Simulation summary

With rigid-ion Morse (force field), we obtain for rutile SnO2 [P42/mnm] (-0.8% biaxial strain in the (001) plane) an average volume per atom of 11.8 Å³ per atom. In the lab, unstrained SnO2 (P42/mnm) shows a volume of 11.92 Å³/atom (diffraction).
Calculations on tetragonal potassium niobate (+0.75% biaxial strain in the (001) plane) with DFT-LDA yield an out-of-plane strain ε_⊥ for the (001) orientation of -0.560 %.
Calculations on Na₃SbO₃ [#217] with GGA-PBEsol yield an average volume per atom of 15.2 Å³ per atom.
With GGA-PBE, we obtain for AuSe [P63mc] a mean density of states in a window of roughly ±0.2 eV centred on E_F of 0.717 states/eV per atom.
Calculations on Sn₂Fe₃V₃ [#187] (+4.5% uniaxial strain along [0001]) with optB88-vdW yield a mean density of states in a window of roughly ±0.2 eV centred on E_F of 0.875 states/eV per atom, a spin polarisation in the vicinity of the Fermi level of 11.19 % and a highest spin magnetic moment among all atomic sites of 2.116 μB.
With r²SCAN, we obtain for Co₆TaGe₆ [#191] a mean density of states in a window of roughly ±0.4 eV centred on E_F of 0.577 states/eV per atom.
Calculations on carbon dioxide [#152] with PET-OMat-S (machine-learned potential) yield an average volume per atom of 7.4 Å³ per atom. Experiment gives CO2 (Pa-3) a volume of 14.82 Å³/atom (150 K, diffraction).
With PBE+D3+SOC, we obtain for anti-K2NiF4-type Ca₄P₂O a calculated minimum direct band gap of 1.486 eV.
Calculations on a free-standing 2D crystal of lead(II) oxide (-1.5% uniaxial strain in its plane, at right angles to a shortest lattice vector) with GGA-PBE yield an average nearest-neighbor distance of 2.343 angstrom, a thickness excluding van der Waals radii of 2.394 angstrom, a smallest first-neighbour distance of lead of 2.343 angstrom, a longest center-to-vertex distance in the Pb coordination polyhedron of 2.362 angstrom and an in-plane transverse strain of 1.539 %.
Calculations on a free-standing 2D crystal of MoWSe₃Te with PET-OMat-S (machine-learned potential) yield a formation energy from the elements of -0.50 eV/atom.
Calculations on PbCdSSe [Pmm2] with r²SCAN (remark: doubtful) yield a hole effective mass (harmonic mean over directions) of 0.733 mₑ.
Calculations on AlGa₂InO₆ [#146] with GGA-PBE yield a calculated minimum direct band gap of 2.735 eV.